- rhombohedral GeTe, at 2 GPa: SCAN average volume per atom 25.3 Å^3/atom [lab value: GeTe (Fm-3m) at ambient pressure: volume 26.81 Å³/atom (diffraction)]
- SiSn (P-6m2): PET-OMat-S (machine-learned potential) average volume per atom 27.9 Å^3/atom
- ZnSe, at 0.5 GPa: PBEsol average volume per atom 22.2 Å^3/atom [lab value: ZnSe (F-43m) at ambient pressure: volume 22.55 Å³/atom (diffraction)]
- Li (Im-3m): PET-OMAD-S (machine-learned potential) average volume per atom 20.2 Å^3/atom [lab value: volume 21.61 Å³/atom (293 K, diffraction)]
- rock-salt SnP (Fm-3m): r²SCAN average volume per atom 21.4 Å^3/atom
- AlCu₂Ni (F-43m): MACE-MPA-0 (machine-learned potential) average volume per atom 12.0 Å^3/atom
- β1-ZnNi: PBE average volume per atom 12.0 Å^3/atom [lab value: volume 12.19 Å³/atom (diffraction)]
- AlIn₂N₃ (P3m1): MACE-MPA-0 (machine-learned potential) average volume per atom 14.2 Å^3/atom
- AlGaP₂ (P-4m2): WC average volume per atom 20.6 Å^3/atom
- white tin (Sn): PET-OMAD-S (machine-learned potential) average volume per atom 26.8 Å^3/atom [lab value: volume 27.06 Å³/atom (298 K, diffraction)]
- AlB3N4 (P-43m): PBEsol average volume per atom 7.0 Å^3/atom
- hexagonal NiSe (P6₃/mmc): PBEsol average volume per atom 14.7 Å^3/atom [lab value: volume 15.55 Å³/atom (diffraction)]
- rock-salt ZrN, at 2.5 GPa: PBEsol average volume per atom 11.7 Å^3/atom [lab value: ZrN (Fm-3m) at ambient pressure: volume 11.99 Å³/atom (diffraction)]
- Ta₃Sb (Pm-3n): PET-OMAD-S (machine-learned potential) average volume per atom 18.0 Å^3/atom [lab value: volume 18.24 Å³/atom (diffraction)]
- B3 BeTe, -0.8% biaxial strain in the (001) plane: PET-MAD-S 1.6 (machine-learned potential) average volume per atom 22.4 Å^3/atom
- GaP, at 1 GPa: PBEsol average volume per atom 19.9 Å^3/atom [lab value: GaP (F-43m) at ambient pressure: volume 20.24 Å³/atom (diffraction)]
- C (Fd-3m), +1% biaxial strain in the (001) plane: GFN1-xTB (tight binding) average volume per atom 5.7 Å^3/atom [lab value: unstrained C (Fd-3m): volume 5.67 Å³/atom (313 K, diffraction)]
- C54 TiSi₂ (Fddd), +1.5% uniaxial strain along [010]: PET-OMat-S (machine-learned potential) average volume per atom 14.3 Å^3/atom [lab value: unstrained TiSi2 (Fddd): volume 14.14 Å³/atom (diffraction)]
- PdAuSnSb (P3m1): PBEsol average volume per atom 21.3 Å^3/atom
- Sc₂C (P-3m1): PBE average volume per atom 18.1 Å^3/atom
- hexagonal K₃Sb: PBE+D3(BJ) average volume per atom 41.3 Å^3/atom [lab value: volume 42.02 Å³/atom (diffraction)]
- 6H-SiC: PET-OMAD-S (machine-learned potential) average volume per atom 10.3 Å^3/atom [lab value: volume 10.36 Å³/atom (6-layer polytype, diffraction)]
- NiSi₂ (Fm-3m), at 5 GPa: r²SCAN average volume per atom 12.6 Å^3/atom [lab value: NiSi2 (Fm-3m) at ambient pressure: volume 13.17 Å³/atom (diffraction)]
- InN, +4.5% biaxial strain in the (0001) plane: PBEsol average volume per atom 16.2 Å^3/atom [lab value: unstrained InN (P63mc): volume 15.39 Å³/atom (diffraction)]